Computed values

formula  space group  case  experimental value  functional  remark  V/N [Å³/atom]
D019 Fe₃Ga  No. 194  -  Fe3Ga (Pm-3m): volume = 12.45 Å³/atom (diffraction)  PET-OMat-S (machine-learned potential)  -  12.2
α-InI₃O₉  -  -  volume = 15.97 Å³/atom (293 K, diffraction)  DFT (r2SCAN)  -  16.3
TiCo  Pm-3m  -  -  DFT-PBE  not the ground state  13.3
Ag2Se  Fm-3m  +2.4% biaxial strain in the (001) plane  unstrained Ag2Se (P212121): volume = 19.80 Å³/atom (diffraction)  PET-OMAD-S (machine-learned potential)  -  20.7
Li₂CoMn₃O₈  No. 12  -  -  PBE+U  -  10.1
CoAg₂Cu  No. 25  (001) plane strained biaxially by +1.5%  -  PET-OMat-S (machine-learned potential)  -  15.0
Mn  No. 225  -  Mn (I-43m): volume = 12.21 Å³/atom (298 K, diffraction)  SCAN  -  10.3
La₅Sb₃  No. 193  -  -  PBE+D3(BJ)  -  32.2
LiAsF₆  No. 148  -  -  DFT-PBEsol  doubtful  12.3
TiVN₂  No. 25  -  -  DFT (LDA)  -  8.7
CsCl-type YAu  -  -  volume = 22.54 Å³/atom (diffraction)  LAK  -  24.1
CrTi₃ZrN₅  No. 107  (001) plane strained biaxially by -0.8%  -  DFT-PBEsol  -  9.6
SnPb₃S₄  No. 65  external pressure of 6 GPa  -  DFT-PBE  -  24.2
Ga₂CS  No. 156  (0001) plane strained biaxially by +1%  -  DFT-PBE  -  17.2
InYSb₂N₄  No. 25  -  -  DFT-PBE  -  15.0
MgZnGe₂O₆  No. 146  -  -  DFT (LDA)  -  9.6
bcc In  -  -1% strain applied along the [111] axis  unstrained In (I4/mmm): volume = 26.14 Å³/atom (diffraction)  BLYP  -  31.5
GeC  No. 8  -  -  MACE-MPA-0 (machine-learned potential)  -  12.4
purple plague (AuAl₂)  No. 225  -  volume = 18.00 Å³/atom (diffraction)  DFT-PBE  -  18.5
δ3-MoN  -  -  volume = 10.01 Å³/atom (diffraction)  TPSS  -  10.1
CsKMnH₆  No. 216  -  -  DFT-PBEsol  -  17.2
CdGeAs₄P₂  No. 187  -  -  PET-OMAD-S (machine-learned potential)  -  18.9
ZnGa₂GeO₆  No. 187  -  -  MACE-MPA-0 (machine-learned potential)  -  11.4
Si  No. 194  -  Si (Fd-3m): volume = 20.02 Å³/atom (diffraction)  DFT-PBE  -  14.2
calcite-type GaBO₃  -  -  volume = 8.53 Å³/atom (100 K, diffraction)  DFT (r2SCAN)  -  8.6
NbMoCN  No. 156  +0.5% strain applied along the [0001] axis  -  PET-MAD-S 1.6 (machine-learned potential)  -  10.5
Na₂AlBC₂  No. 187  external pressure of 2 GPa  -  RPBE  -  12.8
CrVO₄  No. 65  -  CrVO4 (Cmcm): volume = 11.38 Å³/atom (diffraction)  SevenNet-l3i5 (machine-learned potential)  -  10.2
MnFeNi₂  No. 47  (001) plane strained biaxially by +2.4%  -  MEAM (force field)  not the ground state  11.9
LaScIn₆  No. 123  (001) plane strained biaxially by +2.4%  -  SevenNet-l3i5 (machine-learned potential)  -  25.7
elpasolite Cs₂LiYCl₆  -  external pressure of 6 GPa  Cs2LiYCl6 (Fm-3m) at ambient pressure: volume = 28.82 Å³/atom (diffraction)  DFT-PBE  -  24.8
NiSi  No. 225  -  NiSi (Pnma): volume = 12.10 Å³/atom (diffraction)  DFT-PBE  -  13.3